Calculated properties

DFT (r2SCAN) gives Sn₂PbSrO₆ [R3] (+1.6% uniaxial strain along [0001]) a frequency of the lowest Γ-point optical mode (negative values denote imaginary frequencies) of 92.78 1/cm, a mean electronic dielectric constant ε∞ of 4.226, an isotropically averaged refractive index n(λ → ∞) of 2.056 and an optical anisotropy Δn (ne − no) of -0.033.
optB88-vdW predicts that SnMo₃W₃Ge [R3] (remark: doubtful: it includes the strain energy of another functional's geometry) has a formation energy of 0.28 eV per atom.
DFT-PBEsol gives Al₈As₇N [F4̄3m] a volume per atom of 20.8 Å^3/atom.
OFR2 predicts that Au₂Pd₃Zr [Cmmm] (+2% biaxial strain in the (001) plane, other dimensions held) has a calculated energy band gap of 0.00 eV.
DFT-PBEsol gives VCsTe₃ [C222₁] a DOS near EF (about ±0.2 eV) of 0.273 states/eV per atom.
MS1 gives SrCaNb2N2O4 [I4mm] a volume per atom of 14.2 Å^3/atom.
DFT-PBEsol gives SnCuScS₃ [P2₁/m] an incompressibility of 50 GPa.
DFT (r2SCAN) predicts that TiGa₃AlO₈ [Cm] (at 15 GPa) has a maximum first-shell bond length around titanium of 1.971 Å and a change in cell volume of -8.937 %.
rev-vdW-DF2 gives CdI2-type SiS₂ a volume per atom of 18.2 Å^3/atom. Measurements on SiS2 (I-42d) find a volume of 21.34 Å³/atom (diffraction).
DD-r2SCANH+SOC predicts that Ca₂RbCl₅ [Immm] (+2.4% shear strain between [010] and [100]) has a calculated minimum direct band gap of 8.067 eV.
r2SCAN+SOC predicts that MgYZn2In [I-4m2] has a volume per atom of 20.8 Å^3/atom.
hybrid DFT (HSE06) gives Zn₄Cu₂Rh [I4/mmm] (on the lattice of RhPt2Zn4) a calculated energy band gap of 0.00 eV.
rSCAN gives GaMg₂KO₄ [I4̄2m] (remark: doubtful: it includes the strain energy of another functional's geometry) a formation energy of -2.37 eV per atom.
AM05 gives CaSrS₆ [P4̄] a volume per atom of 20.8 Å^3/atom.
hybrid DFT (HSE06) gives SnSc₂N₃ [Immm] a DOS near EF (about ±0.2 eV) of 0.145 states/eV per atom, a Hill shear modulus of 100.3 GPa, a Young's modulus (Voigt–Reuss–Hill average) of 253.3 GPa, a Poisson's ratio from the Hill-averaged bulk and shear moduli of 0.263, a longitudinal wave speed cL in a polycrystal of 7.409 km s⁻¹ and a speed of sound (shear waves, polycrystal) of 4.203 km s⁻¹.
optB88-vdW gives ZrSi₃C₄ [R3m] a harmonic mean of the directional hole effective masses of 0.620 m_0.